Computed values

formula	space group	case	method	remark	result	observed
wurtzite lithium fluoride	P63mc, No. 186	-	r²SCAN	-	calculated direct band gap 8.58 eV	LiF (rock salt, Fm-3m): band gap 13.7 eV (mostly low-temperature values)
MgGe2B12	Imma, No. 74	-	r2SCAN+rVV10	-	rigidity modulus 118 GPa; E-modulus 286 GPa	-
Pt5P5HS5Cl2	Pc	(210) surface	r²SCAN	-	specific surface energy 0.80 J/m2	-
lutetium orthoborate	P63/m, No. 176	-	PBE0	-	high-frequency dielectric constant ε∞ 3.00; frequency of the lowest Γ-point optical mode 71 1/cm; highest phonon frequency at Γ with the non-analytical term correction 1411 1/cm	-
Zn2SiS2	Imm2, No. 44	-	r²SCAN	-	bulk modulus B 75 GPa	-
α-lithia	-	-	r²SCAN	-	εs 7.1	static permittivity 8.06 (by infrared reflectivity, on a single crystal)
stannite Cu2ZnSiTe4	-	-	r2SCAN+rVV10	-	calculated bandgap 0.50 eV	band gap 1.47 eV (stannite, 300 K, direct)
LiZr3TaN6	C2, No. 5	-	r²SCAN	-	calculated direct band gap 1.10 eV	-
Zr7N8	Fm-3m	-	r²SCAN	-	bulk modulus B 235 GPa	-
TaMoO4	I41md, No. 109	temperature: 300, mass of: Ta, mass: 69.7	Boltzmann equation in r2SCAN+U, with Ta's mass set to 69.7	without scattering by spins	κl,avg (300 K, BTE, r2SCAN+U, mass of one element modified) 19.42 W m⁻¹ K⁻¹; maximum directional κ_lat at T = 300 K from the phonon BTE with r²SCAN+U force constants and an artificial mass for one element 22.98 W m⁻¹ K⁻¹; κ_lat along the lowest-conductivity axis (T = 300 K, BTE, r²SCAN+U, mass of one atomic species changed) 17.64 W m⁻¹ K⁻¹; lattice thermal conductivity anisotropy ratio κ_max/κ_min at 300 K (BTE, r2SCAN+U, one element's mass changed) 1.30; directionally averaged lattice thermal conductivity of the isotopically pure crystal at 300 K from the Boltzmann transport equation using r²SCAN+U, with an altered atomic mass for one element 19.81 W m⁻¹ K⁻¹; a-axis phonon thermal conductivity κph at T = 300 K (Boltzmann transport, r2SCAN with Hubbard U, one element's mass artificially changed) 17.64 W m⁻¹ K⁻¹	-
Pb4SbP3	P-3	temperature: 600, bands: hse06, carriers: holes, doping: 19	perturbation theory (r2SCAN)	-	high-frequency dielectric constant used as input to AMSET 16.7	-
Sr2Rh5B4	Cmmm, No. 65	-	GGA-PBEsol	-	bulk modulus B 158 GPa	-
Rb10Ca2O7	C2, No. 5	-	r²SCAN	-	net magnetization 0.00 μB per atom	-
(20-23) ZrNbN2 surface	P63/mmc, No. 194	-	r²SCAN	-	specific surface energy 1.71 J/m2	-
Rb12Ag3O5	P-3m1, No. 164	-	r2SCAN+rVV10	-	calculated bandgap 0.00 eV	-
MnRuSn	F-43m, No. 216	-	Meep, on r2SCAN	-	dense-line contrast of the mask 96.6 %; mask-induced best-focus difference between two pitches 7.8 nm	-
LaCr3O6	Cmcm, No. 63	temperature: 600	Boltzmann equation in r2SCAN+U	without scattering by spins	average lattice thermal conductivity at 600 K (r2SCAN+U) 9.80 W m⁻¹ K⁻¹; r2SCAN+U BTE phonon thermal conductivity κph in the direction of poorest heat conduction at 600 K 6.22 W m⁻¹ K⁻¹; lattice thermal conductivity anisotropy κ_max/κ_min at 600 K (r2SCAN+U, BTE) 2.02	-
Pd3Ag2Au3	I-4m2	-	r²SCAN	-	net magnetization 0.00 μB per atom	-
Mg2ScS3	P-3m1	(10-12) surface	r2SCAN+rVV10	-	specific surface energy 0.70 J/m2	-
CuScOSe	P4/nmm, No. 129	temperature: 600, bands: hse06, doping: 21	Boltzmann transport at a constant relaxation time (r2SCAN's bands fitted to HSE06's, with spin-orbit coupling)	-	p-type Seebeck coefficient S (CRTA, p = 10²¹ cm⁻³, T = 600 K) 135 uV/K; m*_cond (p = 10²¹ cm⁻³, T = 600 K) 0.81 m_0; Nv*K* at 600 K for a hole density of 10²¹ cm⁻³ 5.8; (S²σ)_max for hole doping (CRTA, τ = 10 fs, T = 600 K) 64.1 μW/(cm K²); maximum p-type power factor along the best axis at 600 K (τ = 10 fs) 95.9 μW/(cm K²); p-type power factor anisotropy at 600 K (best-axis peak over worst-axis value at the same doping) 34.3	-
Ag2Nb3S5F	P63cm, No. 185	-	HSE	-	calculated bandgap 0.74 eV	-
CrPt2	Immm, No. 71	-	r²SCAN	-	rigidity modulus 95 GPa; E-modulus 249 GPa	-
AlSi2C2N	P3m1	-	r²SCAN	-	net magnetization 0.00 μB per atom	-
Tl2SiTe3	P21/c, No. 14	-	r2SCAN+rVV10	-	bulk modulus B 23 GPa	-